La5MgRe3O16 (P-1): theory against experiment

Curie-Weiss temperature. In the lab it is -575 K (pillared perovskite). Calculations give -29 K with r²SCAN.

Volume. Experiment gives 12.86 Å³/atom (diffraction). Calculations give 12.88 Å³/atom with r²SCAN.